DFT results

Compound; Space group; Functional; Result; experiment
InMgNaS5Zn2; P2_1/m, monoclinic; hybrid DFT (HSE06); computed lowest direct bandgap 2.71 eV; -
ZnAl2GeN4; Pmn21; hybrid DFT (HSE06); "computed lowest direct bandgap 4.44 eV; computed band gap including spin-orbit coupling 4.44 eV; crystal density 4.74 g/cm^3; E_hull (compound itself excluded from the hull) -2 meV atom⁻¹"; -
F32Ge7Hf3TcTi; Cm, monoclinic; optB88-vdW; computed lowest direct bandgap 1.15 eV; -
Bi12TeO20; I23; DFT (PBEsol); computed lowest direct bandgap 1.30 eV; -
Cd3O4Zn; R-3m, rhombohedral; hybrid DFT (HSE06); computed lowest direct bandgap 1.25 eV; Cd3O4Zn (alloy, Fm-3m): optical gap = 2.8 eV
GaLa4N5; Cmc2_1, orthorhombic; hybrid DFT (HSE06); "computed lowest direct bandgap 2.00 eV; computed band gap including spin-orbit coupling 1.99 eV"; -
S4SiZn2; C2, monoclinic; hybrid DFT (HSE06); computed lowest direct bandgap 3.46 eV; -
Cu2O; Pn-3m; r2SCAN+U+rVV10; computed lowest direct bandgap 0.97 eV; band gap = 2.0 eV (0 K)
Li3TaTe4; I-43m, cubic; DFT (r2SCAN); computed lowest direct bandgap 0.99 eV; -
Ga2S2Se2Zr; P3m1, trigonal; hybrid DFT (HSE06); "computed lowest direct bandgap 1.79 eV; computed band gap including spin-orbit coupling 1.30 eV; crystal density 3.97 g/cm^3; E_hull (compound itself excluded from the hull) 4 meV atom⁻¹"; -
BiCCaFO4; Pca2_1, orthorhombic; hybrid DFT (HSE06); computed lowest direct bandgap 4.16 eV; -
cubic N2O4; -; hybrid DFT (HSE06); computed lowest direct bandgap 4.41 eV; -
BeCN2; Pnma; hybrid DFT (HSE06); computed lowest direct bandgap 3.33 eV; -
Y3AlC3; Pnma; hybrid DFT (HSE06); "computed lowest direct bandgap 0.56 eV; computed band gap including spin-orbit coupling 0.53 eV"; -
wurtzite InAs; P63mc; hybrid DFT (HSE06); "computed lowest direct bandgap 0.47 eV; computed band gap including spin-orbit coupling 0.35 eV"; InAs (wurtzite, P63mc): band gap = 0.44 eV (nanostructure, 300 K, polarized photocurrent spectroscopy)
GaTaW8Se3S15; P-3m1; hybrid DFT (HSE06); computed lowest direct bandgap 1.58 eV; -
Al3Cd2Cu3Se2Te6; P2, monoclinic; DFT (r2SCAN); computed lowest direct bandgap 1.17 eV; -
S3SeSi2; C2/c, monoclinic; DFT (r2SCAN); computed lowest direct bandgap 1.85 eV; -
Rb3HfSbO6; R-3c; DFT (r2SCAN); computed lowest direct bandgap 3.23 eV; -
Co5O10Tl2; P-1, triclinic; DFT (r2SCAN); computed lowest direct bandgap 0.19 eV; -
Ca2H2O2PtS2; C2/m, monoclinic; hybrid DFT (HSE06); computed lowest direct bandgap 2.92 eV; -
LiO5SiTa; P2_1/c, monoclinic; hybrid DFT (HSE06); computed lowest direct bandgap 5.53 eV; -
CdK2O2; Pbcn, orthorhombic; hybrid DFT (HSE06); computed lowest direct bandgap 2.84 eV; -
Ca14H4O39Ti13; Pm, monoclinic; r2SCAN+U; computed lowest direct bandgap 2.77 eV; -